PET-OMAD-S (machine-learned potential) predicts that ordered PbCdS1.5Se0.5 in No. 166 has a V/N of 23.3 Å³/atom.
DFT-PBEsol predicts that AgTl2AsTe2 in No. 119 has an elastic stiffness c33 of 52.93 GPa, an elastic stiffness c44 of 19.42 GPa, a ν (Hill average) of 0.357, a vL (polycrystal) of 2.906 km/s, a transverse acoustic velocity vT in polycrystalline form of 1.372 km/s and an elastic-constant Debye temperature TD of 143.5 K.
TPSS predicts that ordered Ba0.5Sr0.5InO3 in No. 225 has a ΔEf of -1.79 eV per atom.
DFT-r2SCAN predicts that ordered InP0.8Sb0.2 in No. 119 ((001) in-plane biaxial strain of -2%) has a calculated direct gap Eg,dir of 0.413 eV.
BLYP gives intermetallic Ag2InAuSn2 in No. 115 a ΔEf of 0.02 eV per atom.
optB88-vdW predicts that intermetallic Nb4PdAg in No. 65 has a V/N of 17.3 Å³/atom.
MS-PBEl predicts that rock-salt TaC in No. 225 ((110) in-plane biaxial strain of -0.5%) has a V/N of 11.0 Å³/atom. In experiments on unstrained TaC (Fm-3m), the volume is 11.04 Å³/atom (diffraction).
r2SCAN+D4 gives BeHgZnS3 (beryllium mercury zinc sulfide) in No. 44 ((100) in-plane biaxial strain of -1.5%) a strain energy of 4.028 meV per atom and a mean in-plane stress σ∥ (positive = tensile) of -2.228 GPa.
vdW-DF3-opt2 predicts that ordered Ga0.5In0.5Bi in No. 160 has a density of states within about 0.2 eV of the Fermi energy of 0.145 states/eV per atom.
r2SCAN+rVV10 gives SnI2 (tin iodide) in No. 12 a lattice parameter a of 14.23 Å, a b-axis lattice constant of 4.447 Å, a cell length c of 10.92 Å, a mass density of 5.376 g cm⁻³, a mean nearest-neighbor separation of 3.095 Å and a conventional unit-cell parameter β of 92.15 deg. Experimentally, SnI2 (C2/m) has a = 14.17, b = 4.535 Å (X-ray diffraction, on the paper's own axes) and a density of 5.285 g/cm³.
DFT-PBEsol gives Pb4CdSTe4 in No. 166 ((0001) in-plane biaxial strain of +1.6%) a softest optical mode frequency at q = 0 (negative if unstable) of 31.55 cm⁻¹.
DFT-PBEsol gives Sc6TaSbO2 in No. 225 a softest optical mode frequency at q = 0 (negative if unstable) of 75.73 cm⁻¹.
DFT (LDA) gives CdAs2 (cadmium arsenide) in No. 98 (uniaxial strain ∥ [001]: +1.6%) a strain energy of 1.173 meV per atom and a uniaxial stress (tension positive) of 1.016 GPa.
r2SCAN+D3(BJ) predicts that ordered In0.5Ga0.5S0.75Te0.25 in No. 156 has a directionally averaged hole effective mass (harmonic mean) of 0.286 m_e.
AM05 gives CaB2C2 in No. 58 a V/N of 10.9 Å³/atom.
DFT-r2SCAN gives CaLuSeS in No. 160 (remark: without LO-TO splitting) a highest-frequency Γ mode without LO–TO splitting of 282 cm⁻¹.
DFT-HSE06 gives CdBe3S3Se in No. 25 (uniaxial strain ∥ [100]: -1.5%) a lattice parameter a of 3.557 Å, a b-axis lattice constant of 3.614 Å, a cell length c of 10.72 Å, a mass density of 3.790 g cm⁻³, a mean nearest-neighbor separation of 2.187 Å and a shortest bond length from Cd to its first coordination sphere of 2.499 Å.
DFT-r2SCAN predicts that C11b TaNi2 has a ΔEf of -0.32 eV per atom.
DFT-PBEsol predicts that TiPt6Pd in P4/mmm (at 10 GPa) has a V/N of 14.3 Å³/atom.
DFT-PBEsol gives ordered Ge0.5Sn0.5O2 in No. 47 (remark: without LO-TO splitting) a highest-frequency Γ mode without LO–TO splitting of 830 cm⁻¹.
rVV10 predicts that Nb2MoS6 (niobium molybdenum sulfide) in No. 8 has a V/N of 19.4 Å³/atom.
SevenNet-l3i5 (machine-learned potential) predicts that Ti2PtNiAl2 in P-6m2 has a Voigt–Reuss–Hill shear modulus of 36.95 GPa, a Hill-averaged Young's modulus of 102.9 GPa, an elastic stiffness c11 of 222.4 GPa, an elastic stiffness c12 of 159.5 GPa, an elastic stiffness c13 of 113.4 GPa and an elastic stiffness c33 of 217.1 GPa.
PET-OMat-S (machine-learned potential) predicts that TaVN2 (tantalum vanadium nitride) in No. 174 has a bulk modulus K of 302 GPa.
PET-OMat-S (machine-learned potential) predicts that D022 NbPd3 in No. 139 ((110) in-plane biaxial strain of -1%) has a strain energy of 3.268 meV per atom and a mean in-plane stress σ∥ (positive = tensile) of -3.404 GPa.